Calculated properties

Q: What does PBE give for ordered ZnSe0.4Te0.6 (No. 160)?
A: The calculated band gap is 0.61 eV.

Q: What does PBE+D3(BJ) give for a 2D slab of ordered In0.25Ga0.75Se (No. 11) (1 layer) (remark: doubtful)?
A: The electron affinity is 4.00 eV.

Q: What does PBEsol give for MnP-type palladium monogermanide?
A: The lattice constant a is 5.774 Å, the lattice constant b is 3.522 Å and the lattice constant c is 6.227 Å.
When PdGe (Pnma) is measured, a = 5.782, b = 3.481, c = 6.259 Å (on the paper's own axes).

Q: What does PBE give for a substitutional zinc impurity at the gold site (Zn(Au)) (4-fold site) in mixed-valence perovskite CsAuCl3 (1 in 6) (remark: doubtful)?
A: The net spin moment of the cell is 1 μB.

Task: estimate the r2SCAN result for Fe2Ni(1 0 0) (No. 12) (6.1 Å film).
Answer: work function 4.94 eV

Task: estimate the LAK result for layered hexagonal scandium nitride(11-20) (5.5 Å film).
Answer: electron affinity 2.22 eV

Task: estimate the PBE result for spinel MgGa2O4 (Fd-3m).
Answer: lattice constant a 8.457 Å, density 5.002 g/cm³, mean distance to the nearest neighbour 2.001 Å and mean distance from Mg to its 4 nearest neighbours 1.991 Å
Measurements on MgGa2O4 (Fd-3m) find a = 8.28 Å (spinel, polycrystal) and a density of 5.317 g/cm³ (spinel, single crystal, X-ray density).

Task: estimate the PBEsol result for a neutral Nb-on-Se antisite in Nb5Se4 (I4/m) (27-atom cell, Nb-rich).
Answer: defect formation energy 1.80 eV

Task: estimate the rVV10 result for a neutral selenium vacancy (V(Se)) (site 2 of 3) in ordered MoSe0.75Te1.25 (No. 8) (24-atom cell, from the pure elements).
Answer: defect formation energy 3.02 eV

Task: estimate the LDA result for the (010) surface of Y2O3 (Pbcn) (11.6 Å film) (remark: doubtful: it includes the strain energy of another functional's geometry).
Answer: surface energy 1.70 J/m²
In the lab, Y2O3 (cubic, Ia-3) shows a mean surface energy of 1.66 J/m² (surface enthalpy).

Task: estimate the PBEsol result for neutral indium on the cadmium site (In(Cd)) in cadmium indium selenide (CdIn2Se4) (No. 111) (28-atom cell, from the pure elements).
Answer: defect formation energy 0.71 eV

Q: What does PBE+D3(BJ) give for In3GaSe2S2 (No. 156)?
A: The calculated band gap is 0.61 eV.

Task: estimate the r²SCAN+rVV10 result for a substitutional germanium impurity at the aluminum site (Ge(Al)) in lead aluminate (PbAl2O4) (No. 40) (1 in 12).
Answer: substitution energy 5.72 eV

Q: What does r2SCAN give for TiTaCo8Cu2 (R3m) (remark: doubtful)?
A: The density of states within about 0.4 eV of the Fermi level is 0.904 states/eV per atom, the spin polarisation near the Fermi level is -52.39 % and the largest spin moment on one atom is 1.697 μB.

Task: estimate the r2SCAN result for a 2D slab of ZrSeTe (No. 156) (2 layers).
Answer: density of states within about 0.2 eV of the Fermi level 0.187 states/eV per atom

Task: estimate the WC result for PtNiGe2(1 0 0) (No. 31) (7.2 Å film).
Answer: density of states within about 0.4 eV of the Fermi level 0.503 states/eV per atom

Q: What does r2SCAN give for a substitutional hafnium impurity at the tantalum site (Hf(Ta)) in ordered Ta0.5Nb0.5P (No. 44) (20% Hf)?
A: The lattice constant a is 3.335 Å, the lattice constant b is 3.355 Å, the lattice constant c is 11.47 Å, the mean distance from the doped site to its 6 nearest neighbours is 2.580 Å and the change in volume per atom is 1.292 %.

Task: estimate the PBEsol result for a (110) surface slab of PbSnTe2 (about 10 Å thick ({100} on the underlying cubic axes), with Pt for the outermost Sn) (remark: doubtful).
Answer: density of states within about 0.2 eV of the Fermi level 0.672 states/eV per atom

Task: estimate the PBE0@PBE result for a sheet of HfZr3Se8 (P-3m1) (3 layers).
Answer: calculated smallest direct gap 1.739 eV

Q: What does PBEsol give for tetragonal Ba122(1 0 1) (7.6 Å film) (remark: doubtful: it includes the strain energy of another functional's geometry)?
A: The surface energy is 1.11 J/m².

Q: What does PBE give for ordered Cs0.25K0.75Cl (No. 221)?
A: The static permittivity is 7.0.

Q: What does MACE-MPA-0 (machine-learned potential) give for LuSc2TaO7 (C2221)?
A: The energy of formation is -3.52 eV per atom.

Q: What does PBEsol give for Se3S (Im-3m)?
A: The density is 5.479 g/cm³, the mean distance to the nearest neighbour is 2.731 Å, the lattice constant a is 5.463 Å, the mean distance from Se to its 6 nearest neighbours is 2.731 Å and the mean distance from S to its 6 nearest neighbours is 2.731 Å.

Q: What does PBEsol give for m-hafnium oxide(0 1 0) (10.3 Å film) (remark: doubtful: the cell's symmetry or starting geometry may have kept it from a lower structure)?
A: The surface energy is 2.71 J/m².